Calculated properties

WReS2Te2 (space group P-6m2) by PBE+D3(BJ) → E_f -0.2 eV per atom
WFe2 (space group P63/mmc) by DFT-PBE (remark: doubtful) → volume 12 Å³ per atom
L10 NiFe (space group P4/mmm) by revPBE → E_f -0.1 eV per atom
orthorhombic HfTiO₄ (space group #31), (001) in-plane biaxial strain of +2.25% by DFT-PBEsol (remark: doubtful) → strain-induced change in total energy 5.829 meV atom⁻¹
rhombohedral Mn₂PCl (space group #160) by DFT-r2SCAN → magnetic moment 0.0 μ_B/atom
BaMgC2O6 (space group R-3m), started as R32 by DFT (LDA) → volume 12 Å³ per atom [measured: volume = 12.21 Å³/atom (diffraction)]
tetragonal CoCuAl₄ (space group #123) by DFT-r2SCAN → ρ_calc 4.181 g/cc, average distance from each atom to its closest neighbor 2.446 Å, lattice parameter along the a axis 4.135 Å, lattice parameter c 5.350 Å, mean distance between the cobalt site and the 10 closest atoms 2.484 Å
monoclinic Sc₃InN₄ (space group #12), (001) in-plane biaxial strain of +2.25% by DFT-PBE → volume 12 Å³ per atom
monoclinic GeSiCSn (space group #8) by DFT-r2SCAN → density of states within about 0.2 eV of the Fermi energy 0.274 states/eV per atom
monoclinic ZnIn (space group #12) by DFT-PBEsol → incompressibility 55 GPa
monoclinic IrCoSi₂ (space group #4), (001) in-plane biaxial strain of -0.5% by DFT-PBEsol → strain-induced change in total energy 0.618 meV atom⁻¹, average in-plane normal stress (+ tensile, − compressive) -1.594 GPa
tetragonal MgGe₃Cd₂O₆ (space group #99), 3 GPa by rev-vdW-DF2 (remark: doubtful) → directionally averaged hole effective mass (harmonic mean) 1.762 m₀
monoclinic InGaAl₈As₁₀ (space group #8), (100) plane strained biaxially by +2%, remaining dimensions unchanged by PET-OMat-S (machine-learned potential) → strain-induced change in total energy 9.138 meV atom⁻¹, average in-plane normal stress (+ tensile, − compressive) 2.900 GPa
anatase-type SnO2 (space group I41/amd) by rigid-ion Morse (force field) (remark: without LO-TO splitting) → ω_max(Γ) 773 1/cm [measured: SnO2 (rutile, P42/mnm): highest zone-centre phonon = 782 cm⁻¹ (single crystal, B2g, Raman active)]
orthorhombic Sn₃GeSe₄ (space group #74) by DFT-HSE06 (remark: doubtful: it includes the strain energy of another functional's geometry) → configurational energy (P4/mmm ordering taken as zero) -65.52 meV atom⁻¹
trigonal SiGe₇ (space group #156) by DFT-PBE → G_Hill 47.21 GPa, Young's modulus (Voigt–Reuss–Hill average) 113.2 GPa, elastic stiffness constant C11 131.2 GPa, elastic stiffness constant C12 33.60 GPa, elastic stiffness constant C13 22.63 GPa, elastic stiffness constant C33 143.0 GPa
trigonal ScAlN₂ (space group #156), with the lattice vectors of GaAlN₂ by PET-OMAD-S (machine-learned potential) (remark: without LO-TO splitting) → ω_max(Γ) 775 1/cm
CdCl2-type MnCl₂ by rVV10 (remark: not the ground state) → volume 23 Å³ per atom
HfPt3Se8, sheet by DFT-PBEsol → electron affinity (EA) 4.6 eV
orthorhombic Mg₆SnSb (space group #38) by PW91 (remark: doubtful) → density of states within about 0.2 eV of the Fermi energy 0.417 states/eV per atom
Cs2Cr6O13 (space group C2/m) by DFT-r2SCAN → largest on-site spin moment 2.440 μ_B
monoclinic Zr₂CoCu (space group #6), -1.5% strain applied along the [001] axis by EAM (force field) (remark: doubtful: it relaxed to a cell whose proportions differ from the given one's by over 8%) → strain-induced change in total energy 0.809 meV atom⁻¹, uniaxial stress σ (positive in tension) -0.974 GPa
Heusler TiAlRu₂ (space group #225) by DFT-r2SCAN → density of states within about 0.2 eV of the Fermi energy 0.856 states/eV per atom, mean Fermi speed 3.410 10⁵ m/s, G_Hill 100.5 GPa, Young's modulus (Voigt–Reuss–Hill average) 262.9 GPa, elastic stiffness constant C11 364.9 GPa, elastic stiffness constant C12 159.0 GPa
cubic CuCo₄AlSe₈ (space group #216) by PBE0 → calculated band gap Eg 1.8 eV